Computed values

S2W (space group P6_3/mmc, no. 194) by GW (G0W0@PBE) → calculated energy gap 1.27 eV; vs experiment: band gap 1.3 eV (approximate)
AsGaP2Se6 (space group P2_1, no. 4) by PBE0@PBE → calculated energy gap 1.62 eV
O3SnZn (space group Pnma, no. 62), fixed CdSnO3 cell by r²SCAN → calculated energy gap 1.57 eV; vs experiment: O3SnZn (phase not stated): band gap 3.5 eV (1e+20 carriers per cm³)
Al2As3Ga4P3 (space group Pm, no. 6) by r2SCAN0 → calculated energy gap 2.74 eV
HfPtS2Se2 (space group P2/m) by DFT-LDA → calculated energy gap 0.34 eV
NbO4Y (space group P-4m2, no. 115), at 4 GPa by rVV10 → calculated energy gap 1.69 eV; vs experiment: NbO4Y (C2/c): optical gap 4.4 eV (at an unstated temperature, from Tauc plots of transmittance, on a single crystal)
W3Mo2Si10 (space group Fmmm), +1.5% uniaxial strain along [100] by GGA-PBE → calculated energy gap 0.00 eV
chalcopyrite AgGaS2 (space group I-42d), +2% biaxial strain in the (001) plane, other dimensions held by GGA-PBE → calculated energy gap 0.84 eV; vs experiment: unstrained AgGaS2 (chalcopyrite, I-42d): band gap 2.55 eV